Calculated properties

1. MgInAlO4 (No. 160): DFT (r2SCAN) average volume per atom 11 Å^3/atom
2. antimony trifluoride (No. 40), at 1 GPa: HSE06+D3 average volume per atom 16 Å^3/atom; vs experimental value: SbF3 (Ama2) at ambient pressure: volume 16.76 Å³/atom (diffraction)
3. YInF6 (Fm-3m): revTPSS average volume per atom 19 Å^3/atom
4. Na2LiSbSe4 (No. 82): DFT (r2SCAN) average volume per atom 28 Å^3/atom
5. Sc2SeI4 (No. 139): DFT (r2SCAN) average volume per atom 30 Å^3/atom
6. YZn2AlGa (No. 22): OFR2 average volume per atom 18 Å^3/atom
7. NbVW (No. 164): hybrid DFT (HSE06) average volume per atom 16 Å^3/atom
8. wurtzite cadmium telluride (No. 186), biaxially strained by +0.75% in the (11-20) plane: PET-OMat-S (machine-learned potential) average volume per atom 37 Å^3/atom; vs experimental value: unstrained CdTe (F-43m): volume 34.01 Å³/atom (diffraction)
9. Zn4SSe2Te (P3m1): DFT (PBEsol) average volume per atom 23 Å^3/atom
10. Li4AgAu3O4 (No. 12): DFT (r2SCAN) average volume per atom 13 Å^3/atom
11. PbTiO3 (P21/m): PET-OMAD-S (machine-learned potential) average volume per atom 15 Å^3/atom; vs experimental value: PbTiO3 (P4mm): volume 12.62 Å³/atom (298 K, diffraction)
12. ordered CdS0.2Se0.6Te0.2 (No. 160): DFT (r2SCAN) average volume per atom 29 Å^3/atom
13. Tl3NbO4 (No. 44), at 4 GPa: MACE-MPA-0 (machine-learned potential) average volume per atom 20 Å^3/atom
14. Ca3GeO (No. 74), biaxially strained by +0.75% in the (001) plane: DFT (r2SCAN) average volume per atom 21 Å^3/atom; vs experimental value: unstrained Ca3GeO (Pm-3m): volume 21.14 Å³/atom (diffraction)
15. OsSi4P4 (No. 1), ε_[010] = -1.5%, uniaxial: PET-OMat-S+D3(BJ) (machine-learned potential) average volume per atom 16 Å^3/atom
16. cubic barium stannate (No. 221): rev-vdW-DF2 average volume per atom 14 Å^3/atom; vs experimental value: volume 13.87 Å³/atom (diffraction)
17. Cs2ThCl4IBr (No. 8): MS0 average volume per atom 39 Å^3/atom
18. CsKNaSb (P-3m1): hybrid DFT (HSE06) average volume per atom 42 Å^3/atom
19. Zr5ScC3 (No. 8): hybrid DFT (HSE06) average volume per atom 17 Å^3/atom
20. Nb4B2SnSe (No. 187): DFT-LDA average volume per atom 15 Å^3/atom
21. zinc-blende magnesium selenide: DFT (r2SCAN) average volume per atom 26 Å^3/atom
22. BaAg2SnO4 (No. 23): DFT (PBEsol) average volume per atom 16 Å^3/atom
23. L12 Pt3Sn (No. 221), biaxially strained by +2% in the (001) plane: MS0 average volume per atom 16 Å^3/atom; vs experimental value: unstrained Pt3Sn (Pm-3m): volume 16.00 Å³/atom (diffraction)
24. Cd4ZnSeTe4 (R3m): hybrid DFT (HSE06) average volume per atom 33 Å^3/atom